| compound | space group | system | method | remark | result | experimental value |
|---|---|---|---|---|---|---|
| rubidium auride | Pm-3m, No. 221 | ε_biax = -3% in the (001) plane | r²SCAN | - | volume 33.3 Å³ per atom | unstrained RbAu (Pm-3m): volume = 34.41 Å³/atom (293 K, diffraction) |
| NaYIr5Ag5 | Cmm2 | at 12 GPa | PBE+rVV10L | - | density of states within about 0.4 eV of the Fermi level 0.607 states/eV per atom | - |
| SnSb2Te4 | - | two-dimensional crystal | HSE06@PBE | doubtful: the step to a band edge, which was taken from another method's bands, may not hold here | ionization energy 5.01 eV | - |
| Sr3Ni2O5 | Immm, No. 71 | ε_biax = -2.4% in the (100) plane | rigid-ion Morse (force field) | doubtful: it relaxed to a cell whose proportions differ from the given one's by over 8% | energy relative to the unstrained cell 16.29 meV/atom; mean in-plane stress, positive in tension -7.817 GPa | - |
| FeCo2Pt | P2/m, No. 10 | +3.38% shear, axes [010] and [100] | GGA-PBEsol | - | mean distance to the nearest neighbour 2.526 Å; shortest distance from Co to its first shell of neighbours 2.526 Å; longest distance from Co to its first shell of neighbours 2.611 Å | - |
| ScGaAl2O6 | Pm, No. 6 | - | RPBE | - | calculated band gap 3.53 eV | - |
| NiSn | Pnma | -1.5% uniaxial strain along [001] | GGA-PBEsol | - | lowest optical phonon at the zone centre (negative if imaginary) 88.63 cm⁻¹ | - |
| Sn2N2S | Immm | - | revPBE | - | volume 18.3 Å³ per atom | - |